Compound & Symmetry & Case & Functional & Remark & Result & experiment \\
\hline
Zn$_2$CaP$_2$ & P-3m1, No. 164 & biaxially strained by +2% in the (0001) plane & PBEsol & - & calculated bandgap 0.6 eV & - \\
Pb$_2$RbPBr$_2$ & P-6m2, No. 187 & biaxially strained by +1% in the (0001) plane & HSE06@PBE & - & calculated minimum vertical band gap 0.512 eV & - \\
GaInAg$_2$S$_4$ & I-4, No. 82 & applied [001]–[100] shear of +5.4% & mBJ & - & conduction-band effective mass 0.25 m0 & - \\
4H-SiC & - & - & r2SCAN & - & conduction-band effective mass 0.34 m0 & electron mass = 0.36 m_e (4H, 300 K) \\
TaVSi$_2$ & Cmmm, No. 65 & - & PBE & - & enthalpy of formation -0.2 eV per atom & - \\
Ta$_2$Mo$_2$Se$_3$Te$_5$ & - & two-dimensional (2D) nanosheet & PBE+D3(BJ) & doubtful & work function φ 4.7 eV & - \\
MoW$_3$Se$_6$Te$_2$ & Pm, No. 6 & (001) biaxial strain, ε$_∥$ = -2.4%, ε$_⊥$ = 0 & PBE+D3(BJ) & - & E$_{strained}$ − E$_{unstrained}$ 17.25 meV atom⁻¹; average in-plane stress (σ$_{xx}$ + σ$_{yy}$)/2 (tensile > 0) -5.671 GPa & - \\
HfZrO4 & P-4m2 & +1.6% biaxial strain in the (110) plane, other dimensions held & PBEsol & - & static dielectric constant 137 & Hf0.5Zr0.5O2 (alloy, mixed orthorhombic/tetragonal): static permittivity = 36 (298 K, 10 nm ALD film, oxygen-rich (10 s ozone dose), 1 kHz, zero bias, small-signal capacitance) \\
MgPbF6 & P4/mmm & at 4.5 GPa & PBEsol & - & calculated bandgap 0.0 eV & - \\
Cu2Cd2N & P4/mmm & - & PBE & - & cell volume per atom 16 Å3/atom & - \\
CaMnCo10 & P6/mmm & on the lattice of CaTiCo10 & rev-vdW-DF2 & - & average DOS within approximately ±0.4 eV of the Fermi level 1.332 states/eV per atom; spin polarization near E$_F$ -67.44 %; highest spin moment of any atom 3.756 Bohr magnetons & - \\
SnPbSSe & Pmm2, No. 25 & - & PBEsol & doubtful: it includes the strain energy of another functional's geometry & enthalpy of formation -0.5 eV per atom & - \\
HfRbCsCl$_6$ & F-43m, No. 216 & - & r2SCAN & doubtful: it includes the strain energy of another functional's geometry & enthalpy of formation -2.3 eV per atom & - \\
MnNi & R-3m, No. 166 & biaxially strained by +3% in the (0001) plane & LDA & - & calculated bandgap 0.0 eV & unstrained MnNi (L1_0, P4/mmm): band gap = 0 eV (a metal, no gap) \\
KLaHf2O6 & Amm2 & started as Amm2 & PBE & - & enthalpy of formation -3.3 eV per atom & - \\
L12 Pt3Fe & Pm-3m & - & PBE & not the ground state & magnetization M 1.1 μB per atom & Fe0.25Pt0.75 (alloy, Fm-3m): saturation moment per atom = 0.94 μB (4.2 K, magnetization) \\
Hg$_2$SSe & P3m1, No. 156 & - & PET-MAD-S 1.6 (machine-learned potential) & - & enthalpy of formation -0.2 eV per atom & - \\
collinsite (MgCa$_2$H$_4$P$_2$O$_{10}$) & - & biaxially strained by +2% in the (001) plane & MACE-MPA-0 (machine-learned potential) & - & cell volume per atom 10 Å3/atom & unstrained MgCa2H4P2O10 (P-1): volume = 9.77 Å³/atom (diffraction) \\
Cu2PtNi & Cmmm & - & r2SCAN & - & calculated bandgap 0.0 eV & - \\
spinel CdCr2S4 & Fd-3m & - & r2SCAN & - & highest spin moment of any atom 2.748 Bohr magnetons & ordered moment = 3 μB (normal cubic spinel, single crystal, for Cr, 2 K, SQUID magnetometry) \\
TiLa$_2$CaO$_6$ & R-3, No. 148 & - & PBEsol & - & cell volume per atom 13 Å3/atom & - \\
Nb$_2$ZrHf$_3$N$_6$ & P3m1, No. 156 & - & PET-OMat-S (machine-learned potential) & - & enthalpy of formation -1.5 eV per atom & - \\
trigonal gallium indium aluminum phosphide (Ga$_{2}$InAlP$_{4}$) & P3m1 & P3m1-ordered, unlike-pair fraction 20% & HSE06@PBE & - & calculated bandgap 1.9 eV & - \\
ZrGeO$_4$ & P2/c, No. 13 & - & PBE & doubtful & conduction-band effective mass 1.21 m0 & - \\